* Co4 Mn5 V1 (space group P4/mmm): PET-OMat-S (machine-learned potential) (remark: without LO-TO splitting) highest zone-center phonon frequency 296 cm⁻¹
* Al1 C1 Ga1 O1 (space group R3m), 20 GPa: DFT (r2SCAN) (remark: without LO-TO splitting) highest zone-center phonon frequency 798 cm⁻¹
* SnGeSi6 (space group R3m), at 1 GPa: DFT-LDA (remark: without LO-TO splitting) highest zone-center phonon frequency 492 cm⁻¹
* B1 C1 Ga1 (space group P-6m2): DFT-LDA (remark: doubtful: it relaxed to a cell whose proportions differ from the given one's by over 8%; without LO-TO splitting) highest zone-center phonon frequency 1133 cm⁻¹
* Nb1 Ni2 Pt1 Si4 (space group Pm): PET-OMat-S (machine-learned potential) (remark: without LO-TO splitting) highest zone-center phonon frequency 408 cm⁻¹
* beta-Si3N4: DFT (PBEsol) (remark: without LO-TO splitting) highest zone-center phonon frequency 1040 cm⁻¹ [expt.: highest zone-centre phonon 1047 cm⁻¹ (Raman)]
* C1 Pb1 Sn1 Ti1 (space group P3m1): PET-OMat-S (machine-learned potential) (remark: without LO-TO splitting) highest zone-center phonon frequency 609 cm⁻¹
* CdI2-type SnSe2: PBE+D3(BJ) (remark: without LO-TO splitting) highest zone-center phonon frequency 241 cm⁻¹
* Al1 B1 C2 Na2 (space group P-6m2), 6 GPa: DFT-LDA (remark: doubtful; without LO-TO splitting) highest zone-center phonon frequency 1040 cm⁻¹
* Ba1 Cd1 O8 W2 (space group I-4): PET-MAD-S 1.6 (machine-learned potential) (remark: without LO-TO splitting) highest zone-center phonon frequency 955 cm⁻¹
* rutile SnO2 (space group P4_2/mnm), under biaxial strain of +1% in the (001) plane: rigid-ion Morse (force field) (remark: without LO-TO splitting) highest zone-center phonon frequency 835 cm⁻¹ [expt.: unstrained SnO2 (rutile, P42/mnm): highest zone-centre phonon 776 cm⁻¹ (single crystal, B2g, Raman)]
* Ca1 O3 Ti1 (space group P4mm): DFT-LDA (remark: without LO-TO splitting) highest zone-center phonon frequency 664 cm⁻¹
* Al1 Ti1 (space group P4/nmm): DFT (r2SCAN) (remark: without LO-TO splitting) highest zone-center phonon frequency 293 cm⁻¹
* ZrPI, sheet, +2% biaxial strain in its plane: DFT-LDA (remark: without LO-TO splitting) highest zone-center phonon frequency 312 cm⁻¹
* Cd1 H2 O2, atomically thin sheet, +2% equibiaxial in-plane strain: DFT (r2SCAN) (remark: without LO-TO splitting) highest zone-center phonon frequency 3850 cm⁻¹
* Ga4P3As (space group Amm2): GFN1-xTB (tight binding) (remark: without LO-TO splitting) highest zone-center phonon frequency 311 cm⁻¹
* N2 S1 Si1 Sr6 (space group P4/mmm): DFT (PBEsol) (remark: without LO-TO splitting) highest zone-center phonon frequency 439 cm⁻¹
* wurtzite BN, under biaxial strain of +2% in the (0001) plane: DFT (PBE) (remark: without LO-TO splitting) highest zone-center phonon frequency 1090 cm⁻¹ [expt.: unstrained BN (hexagonal, AA' stacking, P63/mmc): highest zone-centre phonon 1367 cm⁻¹ (infrared spectroscopy)]
* PdInAl (space group F-43m): SevenNet-0 (machine-learned potential) (remark: without LO-TO splitting) highest zone-center phonon frequency 184 cm⁻¹
* CaPd2As2 (space group I4/mmm), -3% biaxial strain in the (001) plane: PET-OMat-S (machine-learned potential) (remark: without LO-TO splitting) highest zone-center phonon frequency 222 cm⁻¹
* B2NP (space group R3m): GFN1-xTB (tight binding) (remark: without LO-TO splitting) highest zone-center phonon frequency 953 cm⁻¹
* 1T-HfS2 (space group P-3m1), uniaxial strain ∥ [1-100]: +2%: PBE+D3(BJ) (remark: without LO-TO splitting) highest zone-center phonon frequency 329 cm⁻¹ [expt.: unstrained HfS2 (1T, P-3m1): highest zone-centre phonon 337.4 cm⁻¹ (single crystal, 300 K, Raman scattering)]
* ordered WSe1.5Te0.5 (space group Pmm2): PET-OMat-S+D3(BJ) (machine-learned potential) (remark: without LO-TO splitting) highest zone-center phonon frequency 298 cm⁻¹
* Co1 Ni1 Te2 (space group P-3m1), uniaxial strain ∥ [0001]: +1%: DFT (PBEsol) (remark: without LO-TO splitting) highest zone-center phonon frequency 195 cm⁻¹
* Se1 Tl1 (space group I4/mcm): PET-OMat-S (machine-learned potential) (remark: without LO-TO splitting) highest zone-center phonon frequency 180 cm⁻¹
* low quartz (SiO2): DFT (PBE) (remark: without LO-TO splitting) highest zone-center phonon frequency 1138 cm⁻¹ [expt.: highest zone-centre phonon 1157 cm⁻¹ (1.5 K, infrared reflectivity fit)]
* B4PAsSb2 (space group P3m1): PET-MAD-S 1.6 (machine-learned potential) (remark: without LO-TO splitting) highest zone-center phonon frequency 756 cm⁻¹
* ordered Sn0.75Si0.25C (space group P-43m), under biaxial strain of +1.2% in the (001) plane: DFT (PBE) (remark: without LO-TO splitting) highest zone-center phonon frequency 658 cm⁻¹
* O3 Pb1 Ti1 (space group Amm2): DFT (PBEsol) (remark: without LO-TO splitting) highest zone-center phonon frequency 577 cm⁻¹ [expt.: O3 Pb1 Ti1 (tetragonal, P4mm): highest zone-centre phonon 794 cm⁻¹ (single crystal, A1(LO3) mode, Raman)]
* Ga3 Y1 (space group Pm-3m), with the lattice vectors of ScGa3: DFT-LDA (remark: without LO-TO splitting) highest zone-center phonon frequency 263 cm⁻¹
* As2 Ga2 P3 Sb3 (space group Imm2): PET-MAD-S 1.6 (machine-learned potential) (remark: without LO-TO splitting) highest zone-center phonon frequency 382 cm⁻¹
* Cs3 Sr1 (space group Pm-3m): optB88-vdW (remark: without LO-TO splitting) highest zone-center phonon frequency 53 cm⁻¹